Simulation summary

Compound & Symmetry & Case & Theory & WF [eV] & experimental value \\
\hline
SrLaZn10 & Pmmm & (011) surface, ending in SrLaZn2 over 2 Zn & DFT-r2SCAN & 2.82 & - \\
tetragonal Ti$_{8}$N$_{5}$ & P-4m2 & (101) facet, top layer half a layer of Ti, then Ti$_{2}$N & DFT-r2SCAN & 2.99 & - \\
tetragonal LaMnCuGe$_{2}$ & I-4m2 & (101) facet, top layer Mn, then Ge & DFT-r2SCAN & 3.99 & - \\
orthorhombic YRhIr & Imma & (001) facet, top layer half a layer of Rh, then Y & DFT-r2SCAN & 3.67 & - \\
hexagonal Mo$_{9}$Se$_{11}$ & P6$_{3}$/m & (10-10) facet, top layer Se, then 2 Se & DFT-r2SCAN & 5.45 & - \\
LaPtGe & I41md & (101) surface, ending in La over Pt & DFT-r2SCAN & 2.77 & - \\
rhombohedral Ni$_{3}$(O$_{2}$)$_{4}$ & R-3 & (11-20) facet, top layer NiO$_{2}$ (out of Ni$_{2}$O$_{2}$), then O & DFT-r2SCAN & 5.33 & - \\
Mg5CrRh6 & Immm & (011) surface, ending in Rh over Mg and Rh & DFT-r2SCAN & 3.91 & - \\
rhombohedral Pd$_{3}$Se$_{2}$ & R32 & (10-11) facet, top layer PdSe, then Pd & DFT-r2SCAN & 4.87 & - \\
cubic Hf$_{3}$Zn$_{3}$N & Fd-3m & (111) facet, top layer 3 Zn (out of Zn$_{3}$N), then Zn & DFT-r2SCAN & 4.29 & - \\
perovskite SrIrO$_{3}$ & Pnma & (010) facet, top layer SrO, then O & DFT-r2SCAN & 2.24 & SrIrO3 (orthorhombic perovskite, Pnma): work function 5.3 eV (film, XPS secondary electron cut-off) \\
tetragonal SrZn$_{11}$ & I4$_{1}$/amd & (101) facet, top layer Sr, then 2 Zn & DFT-r2SCAN & 3.20 & - \\